Calculated properties

compound & space group & case & theory & remark & result & expt. \\
\hline
Ta3NbW2Ru2 & Pmm2 & neutral Ru vacancy, 32-atom cell, from the pure elements & DFT-PBEsol & - & E$_{form}$ 2.60 eV & - \\
wurtzite-derived Mg$_2$PN$_3$ & - & In replacing P, 1 in 8 & HISS & - & calculated widest gap in the density of states around E$_F$ 3.013 eV; calculated energy separation between the highest filled and lowest empty states 1.773 eV; M$_{tot}$ per cell 2 μ_B; largest on-site spin moment 0.653 μ_B & undoped Mg2PN3 (Cmc21): band gap 5.0 eV (powder, diffuse reflectance) \\
pyroxene SrCoGe$_2$O$_6$ & - & - & DFT-PBEsol & - & formation energy per atom -1.81 eV atom⁻¹ & - \\
V$_3$Mo$_5$N$_8$ & P-3m1 & - & PBEsol+DMFT & - & largest screened d-shell local moment in the paramagnetic phase 0.305 μ_B; maximum equal-time d-shell moment 1.730 μ_B & - \\
Ir2MnTe6 & C2/m & (010) surface, 7.9 Å film & DFT-r2SCAN & - & surface energy γ 0.79 J m-2 & - \\
(111)-oriented NbW surface & Fd-3m & 7.4 Å film & DFT-HSE06 & - & work function φ 3.42 eV & - \\
(10-10)-oriented LaCoZn surface & P-62m & 12.1 Å film & DFT-PBEsol & - & work function φ 2.77 eV & - \\
Ca2TiO4 & Fddd & neutral Ca interstitial, 28-atom cell, from the pure elements & vdW-DF-cx & doubtful: it includes the strain energy of another functional's geometry & E$_{form}$ 2.62 eV & - \\
Pb$_6$Se$_5$ & C2/m & - & MACE-MPA-0 (machine-learned potential) & - & compression modulus 28 GPa & - \\
(100)-oriented La$_3$Fe$_2$B$_2$N$_3$ surface & I4/mmm & 3.6 Å film & DFT (LDA) & - & electronic density of states near the Fermi level (within about 0.2 eV) 0.678 states/eV per atom; spin polarisation of the electronic states near the Fermi level -1.94 %; largest on-site spin moment 2.689 μ_B & - \\
Mo4Cr3 & P6/mmm & neutral Mo vacancy (15-fold site), 28-atom cell & HISS & - & electronic density of states near the Fermi level (within about 0.4 eV) 0.521 states/eV per atom & - \\
GaSn2As & I-42d & - & DFT-HSE06 & - & formation energy per atom -0.07 eV atom⁻¹ & - \\
Ca2Ni & Cmcm & - & r2SCAN+rVV10 & doubtful: it includes the strain energy of another functional's geometry & formation energy per atom -0.03 eV atom⁻¹ & - \\
(010)-oriented Ba$_2$HgO$_2$Br$_2$ surface & C2/m & 10.6 Å film & DFT-PBEsol & - & IP 5.00 eV & - \\
Sr$_4$Ca$_3$ & - & slab cut parallel to the (110) plane, about 10 Å thick ({110} on the underlying cubic axes), with Sc for the outermost Ca & DFT-r2SCAN & - & work function φ 2.59 eV & - \\
PbSnSSe & Cm & - & DFT-PBEsol & - & G$_{Hill}$ 31.91 GPa; E$_{Hill}$ 80.75 GPa; ν$_{VRH}$ 0.265; aggregate compressional wave velocity V$_P$ 3.778 km/s; polycrystalline shear wave velocity 2.136 km/s; Θ$_D$ (elastic) 238.9 K & - \\
(001)-oriented barite-type TlO$_4$Cl surface & - & 7.5 Å film & DFT (LDA) & - & IP 7.47 eV & - \\
(110)-oriented Ta$_2$AuAl surface & P4/mmm & 6.0 Å film & DFT-r2SCAN & - & work function φ 4.05 eV & - \\
LiV$_3$O$_8$ & P2$_1$/m & - & HSE12 & - & calculated widest gap in the density of states around E$_F$ 3.442 eV; calculated energy separation between the highest filled and lowest empty states 3.442 eV & - \\
Na4AgCuP2 & C2/m & - & TASK & - & calculated widest gap in the density of states around E$_F$ 1.459 eV; calculated energy separation between the highest filled and lowest empty states 1.459 eV & - \\
KH3Cu2S2O10 & C2/m & neutral S interstitial, 36-atom cell, from the pure elements & DFT-r2SCAN & - & E$_{form}$ 3.14 eV & - \\
Ta$_3$MoRu$_{10}$Co$_2$ & I4/mmm & - & SevenNet-0 (machine-learned potential) & - & cell volume per atom 14.5 A^3/atom & - \\
Hf$_2$MoGa$_5$ & I4/mmm & - & SOGGA11 & - & electronic density of states near the Fermi level (within about 0.4 eV) 0.488 states/eV per atom & - \\
SrV$_3$O$_8$ & C2/m & - & SevenNet-l3i5 (machine-learned potential) & - & G$_{Hill}$ 27.40 GPa; E$_{Hill}$ 69.88 GPa; ν$_{VRH}$ 0.275; aggregate compressional wave velocity V$_P$ 5.107 km/s; polycrystalline shear wave velocity 2.844 km/s; Θ$_D$ (elastic) 381.9 K & - \\
RuPt & P4/mmm & - & vdW-DF-cx & - & cell volume per atom 14.3 A^3/atom & - \\
TlHgInCl$_6$ & P312 & neutral Li interstitial, 27-atom cell, from the pure elements & DFT-r2SCAN & doubtful & E$_{form}$ -1.45 eV & - \\
Sr$_2$Pt$_3$AgSn$_4$ & P-4m2 & neutral Sn vacancy (site 3 of 3), 30-atom cell, from the pure elements & DFT-r2SCAN & - & E$_{form}$ 1.54 eV & - \\
HfScMn4Al8 & P4/mmm & - & DFT-HSE06 & - & calculated electronic band gap 0.00 eV & - \\
Cd3Hg2Zn2S7 & R3m & - & PET-OMat-S (machine-learned potential) & - & elastic constant C$_{44}$ 17.16 GPa; ν$_{VRH}$ 0.341 & - \\
(100)-oriented AgCu$_9$ surface & C2/m & 16.2 Å film & EAM (force field) & - & surface energy γ 1.50 J m-2 & - \\
Pb$_4$CdTe$_5$ & Immm & - & AM05 & doubtful: it includes the strain energy of another functional's geometry & formation energy per atom -0.34 eV atom⁻¹ & - \\
BaCaAu$_{10}$ & Pmmm & neutral Ca-on-Au antisite defect (site 4 of 5), 24-atom cell & rMS-RPBEl & - & electronic density of states near the Fermi level (within about 0.4 eV) 0.397 states/eV per atom & - \\